DFT results

Q: What does HSE06@PBE give for AlBN2 [No. 115] (+4.5% biaxial strain parallel to (001))?
A: The calculated energy band gap is 4.04 eV.

Q: What does PBEsol give for Li3Cu [Pm-3m]?
A: The room-temperature resistivity is 13.9 μΩ·cm.

Task: estimate the PBE result for LaAlO3 [P-6m2].
Answer: calculated energy band gap 1.39 eV
Experimentally, LaAlO3 (perovskite) has a band gap of 5.6 eV (d-state bandgap).

Q: What does PBEsol give for layered RhLiO2?
A: The length of lattice vector a is 3.047 angstrom, the c-axis lattice parameter is 13.89 angstrom, the calculated density is 6.326 g/cm³ and the mean nearest-neighbour (NN) spacing is 2.079 angstrom.
Experiment gives it a = 3.02, c = 14.3 Å (CsCl2I type).

Task: estimate the PBE result for PbCdSe2 [No. 115].
Answer: effective mass of electrons 0.31 m_0

Q: What does PET-MAD-S 1.6 (machine-learned potential) give for ZrOs [Pm-3m]?
A: The V/N is 17.5 Å3/atom.
When it is measured, the volume is 17.37 Å³/atom (diffraction).

Q: What does PBEsol give for CaC2-I [I4/mmm]?
A: The elastic stiffness c11 is 104.3 GPa, the elastic stiffness c12 is 31.92 GPa, the elastic stiffness c13 is 16.98 GPa, the elastic stiffness c33 is 250.0 GPa and the elastic stiffness c44 is -2.12 GPa.

Q: What does PBEsol give for Al2Cu [P-3m1]?
A: The length of lattice vector a is 2.833 angstrom, the c-axis lattice parameter is 6.172 angstrom, the calculated density is 4.548 g/cm³ and the mean nearest-neighbour (NN) spacing is 2.547 angstrom.
Measurements on Al2Cu (θ, tetragonal, I4/mcm) find a density of 4.34 g/cm³.

Task: estimate the MACE-MPA-0 (machine-learned potential) result for B2 ZnY (-1.5% strain applied along the [001] axis) (remark: without LO-TO splitting).
Answer: highest-frequency Γ mode without LO–TO splitting 132 cm^-1

Q: What does PBEsol give for NaInO2 [R-3m] (+3.6% biaxial strain in the (0001) plane)?
A: The K_0 is 79 GPa.

Q: What does PBEsol give for hexagonal rhenium diboride (-1% strain applied along the [0001] axis)?
A: The product of resistivity and electron mean free path along the c direction is 6.326 10⁻¹⁶ Ω m², the E_strain is 3.020 meV/atom and the tension-positive uniaxial stress is -10.72 GPa.

Q: What does HSE06@PBE give for greenockite (cadmium(II) sulfide) (pressurized to 4.5 GPa)?
A: The calculated E_g^dir is 2.275 eV.
As measured, CdS (P63mc) at ambient pressure has a band gap of 2.4 eV (bulk).